At the DFT-PBEsol level, the (110) face of MnZn intermetallic (Pm-3m, #221) (6.2 Å slab) (remark: doubtful) shows a spin polarisation in the vicinity of the Fermi level of -54.42 %.
According to PBEsol+U, karelianite (vanadium(III) oxide) (remark: doubtful: the result may owe much to the strain of another method's geometry) has a spin polarisation in the vicinity of the Fermi level of 100 % and a highest spin magnetic moment among all atomic sites of 1.940 Bohr magnetons. In experiments on V2O3 (R-3c), the ordered moment is 1.2 μB (for V).
According to DFT-PBE, a (11-20)-oriented film of PdAu intermetallic (roughly 7 Å in thickness, a {110} face of the cubic parent, outermost palladium substituted with nickel) has a spin polarisation in the vicinity of the Fermi level of -54.53 % and a highest spin magnetic moment among all atomic sites of 0.846 Bohr magnetons.
At the revPBE level, the (110) face of TiCoCu2 intermetallic (Pmmm, #47) (8.7 Å slab) shows a spin polarisation in the vicinity of the Fermi level of -17.12 %.
At the DFT-PBEsol level, the (0001) face of CoIr2 intermetallic (P-3m1, #164) (6.4 Å slab) shows a spin polarisation in the vicinity of the Fermi level of 20.26 % and a highest spin magnetic moment among all atomic sites of 1.753 Bohr magnetons.
According to DFT-PBEsol, ordered Mn2RuSi0.25Ge0.75 (P-43m, #215) (remark: doubtful: the average over energy may be far from the value at the Fermi level itself, and can even change the other way) has a spin polarisation in the vicinity of the Fermi level of 74.13 %.
At the r2SCAN+rVV10 level, the (111) face of L12 Pt3Mn (8.9 Å slab) shows a spin polarisation in the vicinity of the Fermi level of -8.93 % and a highest spin magnetic moment among all atomic sites of 4.191 Bohr magnetons.
According to DFT-PBEsol, the (100) face of ordered FeSe0.5Te0.5 (Pmmn, #59) (7.8 Å slab) has a spin polarisation in the vicinity of the Fermi level of -32.09 % and a highest spin magnetic moment among all atomic sites of 1.303 Bohr magnetons.
At the DFT-PBEsol level, the (111) surface of L12 Pt3Fe (Pm-3m) (8.9 Å film) (remark: not the ground state) shows a spin polarisation in the vicinity of the Fermi level of -20.56 % and a highest spin magnetic moment among all atomic sites of 3.201 Bohr magnetons.
According to DFT-PBEsol, the (111) face of L12-ordered PtFe3 (8.5 Å slab) (remark: doubtful) has a spin polarisation in the vicinity of the Fermi level of -59.53 %.
At the vdW-DF2 level, Co_{Ni} in nickel iridium germanide NiIrGe (P4/nmm, #129) (12.5% Co doping) shows a spin polarisation in the vicinity of the Fermi level of -7.07 %, a total spin magnetic moment of the cell of 1.679 Bohr magnetons and a highest spin magnetic moment among all atomic sites of 0.984 Bohr magnetons.
According to DFT-PBE, the (111) face of L12 FeNi3 (6.1 Å slab) (remark: doubtful) has a spin polarisation in the vicinity of the Fermi level of -55.39 %.
According to DFT-PBEsol, the (11-20) face of RhCo intermetallic (P-6m2, #187) (7.9 Å slab) has a spin polarisation in the vicinity of the Fermi level of -31.23 % and a highest spin magnetic moment among all atomic sites of 2.113 Bohr magnetons.
According to DFT-PBE, the (110) face of L10 iron platinum (P4/mmm, #123) (11.4 Å slab) (remark: doubtful) has a spin polarisation in the vicinity of the Fermi level of -39.98 %.
At the DFT-PBEsol level, the (111) face of Co3Fe intermetallic (Pm-3m, #221) (4.0 Å slab) shows a spin polarisation in the vicinity of the Fermi level of -79.52 % and a highest spin magnetic moment among all atomic sites of 2.665 Bohr magnetons.
At the DFT-PBE level, Ni_{i}^0 in fcc nickel (27 atoms per supercell) (remark: doubtful: the average over energy may be far from the value at the Fermi level itself, and can even change the other way) shows a spin polarisation in the vicinity of the Fermi level of -62.39 %.
At the DFT-PBE level, L10 PtNi (P4/mmm, #123) shows a spin polarisation in the vicinity of the Fermi level of -42.24 % and a highest spin magnetic moment among all atomic sites of 0.746 Bohr magnetons. Measurements on Ni0.5Pt0.5 (alloy, Fm-3m) find an ordered moment of 0.28 μB (for Ni, magnetic diffuse neutron scattering).
At the DFT-PBE level, Mn_{Ag} in fcc elemental silver (substitution level 1/27) shows a spin polarisation in the vicinity of the Fermi level of -6.89 %, a total spin magnetic moment of the cell of 4.671 Bohr magnetons and a highest spin magnetic moment among all atomic sites of 4.137 Bohr magnetons.
According to PBE+D3(BJ), an isolated sheet of aluminum vanadium selenide AlVSe4 (P2/m, #10) (1 ML) has a spin polarisation in the vicinity of the Fermi level of 38.15 % and a highest spin magnetic moment among all atomic sites of 0.183 Bohr magnetons.
At the PBE+D3(BJ) level, an isolated sheet of chromium cobalt oxide CrCo3O8 (R-3m, #166) (2L) (remark: doubtful: differences from other cells or methods may come from unequal k-meshes, smearings or other settings) shows a spin polarisation in the vicinity of the Fermi level of -26.29 %.
According to DFT-PBEsol, the (110) surface of CoAgAl2 (P4/mmm) (4.0 Å film) (remark: doubtful) has a spin polarisation in the vicinity of the Fermi level of -11.05 %.
At the DFT-PBE level, the (110) surface of Fe2CoPd (P4/mmm) (3.8 Å film) (remark: doubtful) shows a spin polarisation in the vicinity of the Fermi level of -60.59 %.
At the DFT-PBEsol level, In substituting for Si in Heusler Co2MnSi (Fm-3m) (1 in 8) (remark: doubtful: the average over energy may be far from the value at the Fermi level itself, and can even change the other way) shows a spin polarisation in the vicinity of the Fermi level of 61.90 %.
According to DFT-PBE, Sr2RuFeO6 (Fm-3m) (remark: not the ground state) has a spin polarisation in the vicinity of the Fermi level of 32.98 % and a highest spin magnetic moment among all atomic sites of 3.448 Bohr magnetons.